Calculated properties

Te2Se (R3m) was studied in HSE06+D3, where its calculated energy gap equals 0.69 eV.

Within HSE06+D3, CdInCl3 (Pnma) is found to have a calculated energy gap of 3.44 eV.

CsBa2LuS4 (Cmmm) was studied in DD-r²SCANH with spin-orbit coupling, where its calculated energy gap equals 3.57 eV.

Na2ZnI4 (I-42m) was studied in r²SCAN+rVV10, where its calculated energy gap equals 3.91 eV.

DyRh2Sn (I4/mmm) was studied in r²SCAN (remark: 4f levels left out), where its calculated energy gap equals 0.00 eV.

Within HSE, TlSO3Cl (P-3m1) is found to have a calculated energy gap of 5.63 eV.

AcZnAsO (P4/nmm) was studied in HSE, where its calculated energy gap equals 1.10 eV.

Within DD-r²SCANH with spin-orbit coupling, LaF3 (lanthanum fluoride) (P63/mmc) is found to have a calculated energy gap of 12.09 eV. In the lab, LaF3 (P-3c1) shows a band gap of 9.7 eV.

NaCaSb (F-43m) was studied in GW (G0W0@r²SCAN), where its calculated energy gap equals 2.74 eV.

PbHfS3 (R3c) was studied in HSE, where its calculated energy gap equals 1.96 eV.

lautite (CuAsS) was studied in r²SCAN+rVV10, where its calculated energy gap equals 0.00 eV.

demicheleite-(I) (BiSI) (Pnma) (start: r²SCAN) was studied in GW (G0W0@r²SCAN), where its calculated energy gap equals 2.69 eV. Experiment gives BiSI (Pnma) a band gap of 1.59 eV.

CsNbN2 (Fd-3m) was studied in HSE, where its calculated energy gap equals 2.56 eV.

GaGeSe (P-3m1) was studied in HSE, where its calculated energy gap equals 0.99 eV.

Within r²SCAN, CaLaPd (Pnma) is found to have a calculated energy gap of 0.00 eV.

InOBr (Pmmn) was studied in r²SCAN+rVV10, where its calculated energy gap equals 2.68 eV.

LiHfON (Pmmn) was studied in HSE, where its calculated energy gap equals 1.86 eV.

Within HSE, SnWO4 (P213) is found to have a calculated energy gap of 4.60 eV. In the lab, it shows an optical gap of 2.91 eV (β, powder, microcubes).

ScZrP2 (R-3m) was studied in r²SCAN, where its calculated energy gap equals 0.00 eV.

Within HSE06 with spin-orbit coupling, LiMoS2 (P-1) is found to have a calculated energy gap of 1.59 eV.

Li3ClF2 (I4/mmm) was studied in r²SCAN, where its calculated energy gap equals 7.42 eV.

KAlH4 (potassium alanate) (I41/a) was studied in HSE, where its calculated energy gap equals 5.82 eV.

SrCaHg2 (Fm-3m) was studied in r²SCAN, where its calculated energy gap equals 0.00 eV.

KInTe2 (I-4m2) was studied in HSE, where its calculated energy gap equals 1.37 eV.

CsN3 (C2/m) was studied in r²SCAN, where its calculated energy gap equals 4.77 eV.

AgZn (P4/mmm) was studied in r²SCAN, where its calculated energy gap equals 0.00 eV. Experimentally, AgZn (phase not stated) has a band gap of 0 eV (metallic, no gap).

Cs2KAsCl6 (Fm-3m) was studied in HSE, where its calculated energy gap equals 4.32 eV.

GaIBr4Cl4 (C2) was studied in rev-vdW-DF2, where its calculated energy gap equals 1.29 eV.

Within HSE, Li2Hg2Te3 (I-4m2) is found to have a calculated energy gap of 0.89 eV.

Within HSE, CsBTeS (C2/m) is found to have a calculated energy gap of 2.39 eV.

Within r²SCAN+rVV10, Zn3Ge2Te5 (P3m1) is found to have a calculated energy gap of 1.28 eV.

SrMgSnS4 (I-4) was studied in r²SCAN, where its calculated energy gap equals 3.00 eV.